Calculated properties

| compound | space group | functional | cell volume per atom [Å³/atom] | experiment |
|---|---|---|---|---|
| C₄Ti₂V₃ | C2/m | r2SCAN | 10.3 | - |
| Ge₂In₂O₇ | Fd3̄m | r2SCAN | 10.5 | Ge2In2O7 (C2/m): volume 12.54 Å³/atom (diffraction) |
| AcAl₂LaO₆ | Fm3̄m | r2SCAN | 11.2 | - |
| H₁₂N₆O₂₁ | C2 | r2SCAN+rVV10 | 9.9 | - |
| InNb₈SSe₆Ta₈ | Pmm2 | r2SCAN+rVV10 | 18.5 | - |
| Ca₃Cu₁₂MgO₁₆ | Fm3̄ | HSE06 | 10.6 | - |
| O₈TeTh₃ | Cm | r2SCAN+rVV10 | 14.3 | - |
| CoScSn | F4̄3m | r2SCAN | 20.1 | - |
| Hf₇Pt₈Sb₄Sn₄ | I4̄m2 | r2SCAN+rVV10 | 21.8 | - |
| PbGe53 | F-43m | r2SCANh | 22.9 | - |
| CaN₃₀Pm₃₀S | R3̄ | r2SCAN | 16.8 | - |
| perovskite CeO₃Rh | - | r2SCAN+U | 12.3 | - |